inverse Heusler Fe$_{2}$NiSi was studied in MS2, where its magnetic moment per atom equals 1.3 Bohr magnetons per atom. In experiments on Fe2NiSi (F-43m), the saturation moment per atom is 1.025 μB (inverse Heusler, Hg2CuTi type, SQUID magnetometry).
CoPt$_{2}$NiSi$_{4}$ in #6 (+1.5% biaxial strain in the (001) plane, other dimensions held) was studied in MACE-MPA-0 (machine-learned potential), where its strain energy equals 7.129 meV per atom and its direction-averaged in-plane stress σ$_{ip}$ (positive for tension) equals 5.385 GPa.
Within DFT (r2SCAN), Ni$_{3}$Sn$_{2}$Sb$_{2}$ in #12 (on the lattice of Ni3Sn2Bi2) is found to have a density of states within about 0.2 eV of the Fermi energy of 0.440 states/eV per atom.
Within PET-MAD-S 1.6 (machine-learned potential), B2 ruthenium monosilicide (-3% uniaxial strain along [110]) is found to have a min. optical phonon freq. at Γ (imag. as negative) of 206.5 cm⁻¹.